When tetragonal SrCa₆Sn (P4/mmm) is calculated with SevenNet-0 (machine-learned potential), the heat of formation is -0.18 eV per atom.
When orthorhombic PbAs₂S₄ (Pnma) (ε_biax = +0.75% in the (010) plane) is calculated with PBE, the ΔE vs. the undeformed cell is 0.144 meV atom⁻¹ and the average in-plane stress (tensile positive) is 0.234 GPa.
We ran LDA on hexagonal germanium telluride (P6₃/mmc) (remark: doubtful: it includes the strain energy of another functional's geometry) and found that its energy difference ΔE vs. the rock salt (B1) structure is 62.42 meV atom⁻¹.
When monoclinic Al₄P₂AsSb (Cm) is calculated with PET-OMat-S (machine-learned potential), the frequency of the lowest Γ-point optical mode (negative values denote imaginary frequencies) is 61.89 cm^-1.
When trigonal YScGaN₃ (P3m1) is calculated with AM05, the volume is 11.7 A^3/atom.
When tetragonal Ba₂TiSnO₆ (P4/mmm) (ε_biax = +1% in the (001) plane) is calculated with PET-OMAD-S (machine-learned potential), the volume is 13.5 A^3/atom.
When tetragonal cesium tetrafluoromanganate(II) (I4/mmm) (under 2 GPa) is calculated with LDA, the magnetic moment per atom is 0.71 μB/atom.
We ran PW91 on α-cesium lead bromide (uniaxial strain ∥ [111]: +1.6%) (remark: doubtful: the result may have an error that comes from the set-up or the analysis) and found that its electron effective mass is 0.23 m₀.
We ran PBEsol on monoclinic PtNi₃Si₄ (Pm) and found that its mean density of states in a window of roughly ±0.2 eV centred on EF is 0.277 states/eV per atom.
When hexagonal tungsten carbide is calculated with LDA, the product of resistivity and electron mean free path along the c direction is 27.34 10⁻¹⁶ Ω m².
We ran PBEsol on cubic ZnCd (Fd3̄m) and found that its volume is 18.2 A^3/atom.
When In2Ga3P5 (C2) (on the lattice of In2Ga3As5) is calculated with PBE, the arithmetic mean of the Voigt and Reuss shear moduli is 35.56 GPa, the Hill-averaged Young's modulus is 80.58 GPa, the VRH Poisson's ratio is 0.133, the vL (polycrystal) is 4.701 km s⁻¹ and the polycrystalline transverse sound velocity is 3.058 km s⁻¹.
When fcc Ir (Fm-3m) is calculated with LDA, the volume is 13.9 A^3/atom. When Ir (Fm-3m) is measured, the volume is 14.15 Å³/atom (diffraction).
When hexagonal SiGe (P6₃/mmc) is calculated with GFN1-xTB (tight binding), the N(EF) is 0.495 states/eV per atom, the average vF is 6.139 10⁵ m/s and the relative energy vs. the Cm polymorph is 370.0 meV atom⁻¹.
We ran r2SCAN on HfSiO4 (P-3m1) and found that its volume is 22.1 A^3/atom. Experimentally, HfSiO4 (I41/amd) has a volume of 10.73 Å³/atom (diffraction).
We ran PBEsol on orthorhombic Ba₂SrHf₃O₉ (Cmmm) (under 5 GPa) and found that its volume is 13.7 A^3/atom.
When tetragonal K₃Fe₂ZnF₉ (P4/mmm) is calculated with PBE+U, the heat of formation is -2.81 eV per atom.
When Na3AsSe3 (P213) (-2.4% biaxial strain in the (001) plane) is calculated with PET-MAD-S 1.6 (machine-learned potential), the ΔE vs. the undeformed cell is 3.780 meV atom⁻¹ and the average in-plane stress (tensile positive) is -1.052 GPa.
We ran r2SCAN+D3(BJ) on hexagonal hafnium trichloride (P6₃/mcm) (under 1 GPa) (remark: doubtful) and found that its mean density of states in a window of roughly ±0.2 eV centred on EF is 0.298 states/eV per atom.
When monoclinic EuCaMn₄P₄ (P2/m) is calculated with PBE, the unit-cell edge length a is 6.579 Å, the cell length b is 3.801 Å, the lattice parameter c is 6.799 Å, the density is 5.232 g/cm3, the average nearest-neighbor distance ⟨dNN⟩ is 2.398 Å and the interaxial angle β in the conventional cell is 90.04 °.
We ran MACE-MPA-0 (machine-learned potential) on MoCoSi2 (P4/mmm) and found that its single-crystal elastic constant C11 is 156.1 GPa, its single-crystal elastic constant C12 is 182.1 GPa, its single-crystal elastic constant C13 is 196.2 GPa, its single-crystal elastic constant C33 is 450.7 GPa and its single-crystal elastic constant C44 is 67.17 GPa.
We ran LDA on monoclinic WMo₃N₄ (P2/m) and found that its mean density of states in a window of roughly ±0.2 eV centred on EF is 0.446 states/eV per atom.
We ran r2SCAN on rhombohedral Ti₇CN₆ (R3̄m) (uniaxial strain ∥ [11̄00]: -1.2%) and found that its mean density of states in a window of roughly ±0.4 eV centred on EF is 0.378 states/eV per atom, its ΔE vs. the undeformed cell is 2.140 meV atom⁻¹ and its longitudinal stress in uniaxial tension (+) or compression (−) is -5.939 GPa.
When tetragonal Rb₂CaZnF₆ (P4/mmm) (cell parameters taken from K₂CaZnF₆) is calculated with PBEsol, the average nearest-neighbor distance ⟨dNN⟩ is 2.236 Å and the average nearest-neighbor distance at the 12-coordinate Rb site is 3.006 Å.